Compound  Symmetry  Case  experiment  Theory  Remark  Result
fluorite-type LuH₂  Fm3̄m, #225  -  -  vdW-DF2  -  electronic DOS in a window of about ±0.2 eV centered on the Fermi energy 0.213 states/eV per atom; mean carrier speed at the Fermi energy 6.687 10⁵ m/s; isotropically averaged Drude plasma energy 4.816 eV; direction-averaged ρλ 14.55 10⁻¹⁶ Ω m²
Rb2SrSe2O8  R-3m  -  -  MACE-MPA-0 (machine-learned potential)  -  C44 16.28 GPa; Voigt-Reuss-Hill Poisson ratio ν_VRH 0.360; longitudinal sound speed in the polycrystalline material 3.313 km s⁻¹; shear sound speed (polycrystalline) 1.551 km s⁻¹; θD from the mean sound velocity 201.1 K
CuSiO3  Pmma  -1.5% uniaxial strain along [010]  -  r2SCAN+rVV10  not the ground state  maximum local spin moment 0.694 Bohr magnetons
Sc2IrPd  P4/mmm  -  -  MACE-MPA-0 (machine-learned potential)  without LO-TO splitting  highest optical phonon frequency at Γ 266 cm⁻¹
Li4TiSnO6  C2/m  -  -  WC  -  orientationally averaged effective hole mass (harmonic average) 1.428 m₀; highest Γ-point phonon frequency of the simulation cell 666.2 cm⁻¹
SrAg₂Au₂  I4/mmm, #139  -  -  PBEsol+D3  -  electronic DOS in a window of about ±0.2 eV centered on the Fermi energy 0.398 states/eV per atom
ordered RhSn₁.₅Ge₀.₅  Fmm2, #42  -  -  TPSS  -  electronic DOS in a window of about ±0.2 eV centered on the Fermi energy 0.409 states/eV per atom
Mg₂ZrO₄  C2/m, #12  -  -  r2SCAN  -  average electron effective mass 0.83 m₀
Nb₄N₅  I4/m, #87  -  volume 11.28 Å³/atom (diffraction)  MACE-MPA-0 (machine-learned potential)  -  mean atomic volume 11.4 Å³ per atom
Mg₂LuAg  F4̄3m, #216  -  -  optPBE-vdW  -  bulk modulus B 53 GPa
Mg8SeSTe6  Pm  -  -  PBEsol+D3(BJ)  -  average electron effective mass 0.19 m₀
MgZnGa  F4̄3m, #216  -  -  HSE06  -  lowest zone-center optical phonon frequency (negative if imaginary) 148.7 cm⁻¹